1. Pd2S3Tl in R-3m, no. 166: r2SCAN+rVV10 magnetic moment per atom 0.00 μB/atom
2. Hg2KO4Sc in C2/m, no. 12: DFT (r2SCAN) mass density 6.49 g cm⁻³, E_hull (compound itself excluded from the hull) 33 meV atom⁻¹, crystal binding energy relative to isolated atoms 3.84 eV/atom
3. scheelite-type O4PbW in I4_1/a, no. 88: DD-r2SCANH with spin-orbit coupling calculated bandgap 4.92 eV; vs experiment: optical gap = 4.3 eV (exciton peak from polarized reflectivity)
4. CeCoSi3 in I4mm, no. 107: DFT (r2SCAN) magnetic moment per atom 0.00 μB/atom